Simulation summary

compound; symmetry; system; functional; remark; result; lab value
WGaSe4; C2/m; -; SG4; -; formation energy -0.31 eV atom⁻¹; -
Hf4Zr4Ir4CoNi3; P-43m; -; SevenNet-l3i5 (machine-learned potential); -; mean atomic volume 17.2 Å^3/atom; -
CaCrF5; C2/m, monoclinic; -; DFT-PBEsol; -; largest local spin magnetic moment μ_spin 2.673 μ_B; -
Li2CuO2; C2/m, monoclinic; substitutional selenium on the oxygen site, 1 in 12; DFT-r2SCAN; -; substitutional energy 3.78 eV; -
Ti6PdIn; Pm-3, cubic; neutral indium vacancy, 32-atom cell; DFT-r2SCAN; -; average DOS within approximately ±0.4 eV of the Fermi level 1.266 states/eV per atom; -
Rb6Na2Au4BiSb3; Cm; -; DFT-r2SCAN; -; formation energy -0.55 eV atom⁻¹; -
AgSbTe2; P-3m1; neutral Te-on-Ag antisite (site 1 of 2), 36-atom cell, from the pure elements; DFT-r2SCAN; -; E_form 0.04 eV; -
SrAg4In8; C2/m, monoclinic; neutral antisite indium on the silver sublattice, 26-atom cell; DFT-PBEsol; -; average DOS within approximately ±0.4 eV of the Fermi level 0.344 states/eV per atom; -
trigonal GeSb4Te7; -; substitutional aluminum on the antimony site (site 2 of 2), 1 in 16; DFT-HSE06; doubtful: it includes the strain energy of another functional's geometry; substitutional energy -0.77 eV; -
half-Heusler LiMgN; -; neutral nitrogen vacancy, 48-atom cell; DFT (LDA); doubtful; "total magnetic moment per cell 0.267 μ_B; largest local spin magnetic moment μ_spin 0.003 μ_B"; -
Mn2FeGaN; P4/mmm, tetragonal; -; AM05; -; "average DOS within approximately ±0.4 eV of the Fermi level 0.890 states/eV per atom; spin polarization near E_F -17.26 %; largest local spin magnetic moment μ_spin 1.118 μ_B"; -
Ba2MnS3; Pnma, orthorhombic; -; DFT-r2SCAN; not the ground state; "lattice parameter a 8.854 Å; lattice parameter b 4.334 Å; unit-cell parameter c 17.17 Å"; a = 8.89, b = 4.336, c = 17.221 Å (293 K, diffraction, on the paper's own axes)